Simulation summary

[r²SCAN] Sn2Ge3Si3 in P3m1, In-for-Sn substitution (next to 1 Ge and 3 Si), 12.5% In: a-axis lattice constant = 4.084 Å, cell parameter along the c axis = 13.60 Å, avg. dopant–NN distance (4 neighbors) = 2.554 Å, atomic volume change ΔΩ/Ω_0 = -0.352 %
[LDA] In2AlGaAs3Sb in Pm, neutral In on the Sb site, 32-atom cell: calculated occupied-unoccupied gap = 0.000 eV
[PBE+U] LiMnVO4 in Cmcm, N-for-O substitution (4-fold site), 12.5% N (remark: not the ground state): total spin magnetic moment of the cell = 9 Bohr magnetons, largest local spin magnetic moment μ_spin = 4.289 Bohr magnetons
[GGA-PBE] Nb2AsP(010) surface in Pc, 9.6 Å film: E_vac − E_F = 3.99 eV
[GGA-PBE] Si2GeSn in P3m1 (remark: doubtful: it includes the strain energy of another functional's geometry): ΔE_f = 0.13 eV/atom
[HSE06@PBE] MoW3S12 in P4: calculated band gap = 1.39 eV
[GGA-PBEsol] Li3SbO4(100) surface in I4/mmm, 10.4 Å film: IP = 5.81 eV
[vdW-DF] HfZrCN(11-20) surface in R3m, 8.2 Å film: E_vac − E_F = 2.91 eV
[GGA-PBEsol] Sn3GeSi8 in Cm, neutral Si vacancy defect (site 1 of 8), 36-atom cell: mean outward relaxation of the nearest neighbours around the defect = -0.384 Å, maximum displacement of a host atom from its unrelaxed position = 1.188 Å
[PBE+D3(BJ)] Nb2WMoS8 in P3m1, Ta-for-Nb substitution (site 1 of 2), 16.7% Ta (remark: doubtful): cell parameter along the c axis = 23.94 Å
[MS2] wurtzite CdTe(10-10) surface, 4.0 Å film: IP = 5.39 eV; vs experiment: CdTe (F-43m): ionisation energy 5.8 eV
[GGA-PBE] TaMoN2(10-10) surface in P-3m1, 5.0 Å film (remark: doubtful: it includes the strain energy of another functional's geometry): specific surface energy = 1.90 J m⁻²
[r²SCAN] Cd5HgS5Se in P31m, neutral H in an interstitial position, 36-atom cell, from the pure elements: formation energy E_f = 1.40 eV
[r²SCAN] ZrSiSe in P4/nmm: average volume per atom = 18.6 Å3/atom; vs experiment: volume 18.30 Å³/atom (diffraction)
[GGA-PBEsol] orthorhombic ZnSiN2(100) surface, 10.5 Å film: calculated band gap = 2.05 eV
[MEAM (force field)] hexagonal close-packed Ti(10-10) surface, 20.1 Å film: specific surface energy = 2.31 J m⁻²; vs experiment: Ti (P63/mmc): mean surface energy 1.7 J/m²
[rigid-ion Morse (force field)] MgZnO2 in R-3m, (11-20) surface, 6.0 Å film: specific surface energy = 1.96 J m⁻²
[GGA-PBEsol] Ga2AsSb in P3m1 (remark: doubtful: it includes the strain energy of another functional's geometry): ΔE_f = -0.17 eV/atom
[r²SCAN] SnTi2O6 in C2, Sb-for-Ti substitution, 1 in 8: total spin magnetic moment of the cell = 1 Bohr magnetons, largest local spin magnetic moment μ_spin = 0.158 Bohr magnetons
[GGA-PBEsol] Sc3Ga2N5(100) surface in C2/m, 9.0 Å film: avg. NN distance r_NN = 2.027 Å, height difference between the highest and lowest nuclei in the film = 7.870 Å, shortest interatomic distance = 1.889 Å
[GGA-PBE] K2TaNbO6 in R3m: volumetric mass density = 5.621 g/cm3, avg. NN distance r_NN = 2.099 Å, a-axis lattice constant = 5.715 Å, cell parameter along the c axis = 14.04 Å, mean Nb–neighbor distance (3 nearest neighbors) = 1.923 Å, mean Ta–neighbor distance (3 nearest neighbors) = 1.929 Å
[GGA-PBEsol] AlNbO4(100) surface in P2_1, 14.6 Å film: CBM depth below vacuum = 4.95 eV
[GGA-PBE] BaAlSiH in P3m1, Ti-for-Al substitution, under +0.5% of biaxial strain in the (0001) plane (on the ordered crystal's own axes), 1 in 9: a-axis lattice constant = 4.350 Å, cell parameter along the c axis = 5.223 Å, average nearest-neighbor distance at the doped site = 1.811 Å, atomic volume change ΔΩ/Ω_0 = 0.266 %
[GGA-PBEsol] CsKSBr3I3 in R3m: average volume per atom = 35.2 Å3/atom
[GGA-PBEsol] ThNiIn in P-62m, Pt-for-Ni substitution (next to 3 In and 6 Th), 16.7% Pt: density of states within about 0.4 eV of the Fermi energy = 0.610 states/eV per atom
[r²SCAN+D3(BJ)] InGaS2 in P-3m1, 2D sheet, 1 layer (remark: doubtful): IP = 6.40 eV
[GGA-PBEsol] ScSbTe3, Pb-for-Sc substitution in a sheet, 1 in 4 (remark: doubtful): total spin magnetic moment of the cell = 0.313 Bohr magnetons, largest local spin magnetic moment μ_spin = 0.027 Bohr magnetons
[GGA-PBEsol] LaYO3 in P3m1, neutral La self-interstitial, 30-atom cell, from the pure elements: formation energy E_f = 5.72 eV
[r²SCAN+rVV10] CoNiTi2O6 in R3 (remark: not the ground state; doubtful): calculated largest eigenvalue gap in the neighborhood of the Fermi level = 1.293 eV
[LDA] WMoSeTe3 in P3m1, Sb-for-Se substitution, 1 in 4 (remark: doubtful: it includes the strain energy of another functional's geometry): ΔE_sub = 1.60 eV
[GGA-PBEsol] GaAl4P5 in Cm, Si-for-P substitution (site 3 of 5), 1 in 15: calculated largest eigenvalue gap in the neighborhood of the Fermi level = 0.960 eV, calculated occupied-unoccupied gap = 0.000 eV
[GGA-PBE] LiScS2 in R-3m, (11-20) surface, 7.4 Å film: CBM depth below vacuum = 3.50 eV